Simulation summary

RPBE gives orthorhombic Co1 Si1 V1 (space group Pnma) (under biaxial strain of -3% in the (100) plane) a density of states within about 0.4 eV of the Fermi energy of 0.693 states/eV per atom.

PBE+U gives orthorhombic F3 Mn2 O9 V4 (space group Amm2) a lattice parameter along the a axis of 9.144 Å, a unit-cell parameter b of 6.352 Å and a unit cell dimension c of 6.715 Å.

DFT-r2SCAN gives trigonal Cu2 In1 O4 Sc1 (space group P-3m1) (under biaxial strain of +2% in the (0001) plane) a strain energy of 6.973 meV/atom and a half-trace of the in-plane stress tensor (compression negative) of 4.123 GPa.

In the lab, WSe2 (P63/mmc) shows a volume of 20.26 Å³/atom (diffraction). MACE-MPA-0+D3(BJ) (machine-learned potential) gives 2H-tungsten diselenide a V/N of 20.6 Å^3/atom.

Experimentally, LaLuO3 (Pnma) has an optical gap of 5.6 eV (at an unstated temperature, on a single crystal). DFT-HSE06 predicts that trigonal lanthanum lutetium oxide (LaLuO3) (space group P3m1) (under biaxial strain of +1.6% in the (0001) plane) has a computed band-gap energy of 5.69 eV.

DFT-PBEsol predicts that rhombohedral O14 Sn1 Ti3 Y4 (space group R-3m) (under +3% shear between [1-100] and [11-20]) has a strain energy of 3.603 meV/atom and a shear stress of 3.239 GPa.

DFT-PBE predicts that AuCuSnBi (space group P3m1) (remark: doubtful) has an avg. Fermi velocity v_F of 7.938 10⁵ m/s.

DFT (LDA) gives monoclinic Mo1 S2 Se2 W1 (space group Pm) (under biaxial strain of -1.5% in the (001) plane) (remark: doubtful) a conduction-band effective mass of 0.52 m_e.

DFT-PBEsol predicts that Au3Bi2Sn (space group C2/m) has a V/N of 23.5 Å^3/atom.

In the lab, unstrained RbF (NaCl structure, Fm-3m) shows a band gap of 10.3 eV. GW (G₀W₀@PBE) gives cubic rubidium fluoride (RbF) (space group Fm-3m) (lattice parameters set to CsF values) a computed band-gap energy of 8.05 eV.

DFT-PBE predicts that BaHfFe2Si2 (space group P4mm) (-1.6% biaxial strain in the (100) plane) has a density of states within about 0.2 eV of the Fermi energy of 0.773 states/eV per atom, a strain energy of 4.341 meV/atom and a half-trace of the in-plane stress tensor (compression negative) of -2.143 GPa.

PET-MAD-S 1.6 (machine-learned potential) gives trigonal ordered Ge0.25Si0.75 (space group P3m1) (lattice parameters set to SnSi3 values) a minimum optical phonon frequency ω_min at the Γ point (imaginary modes negative) of 70.83 1/cm.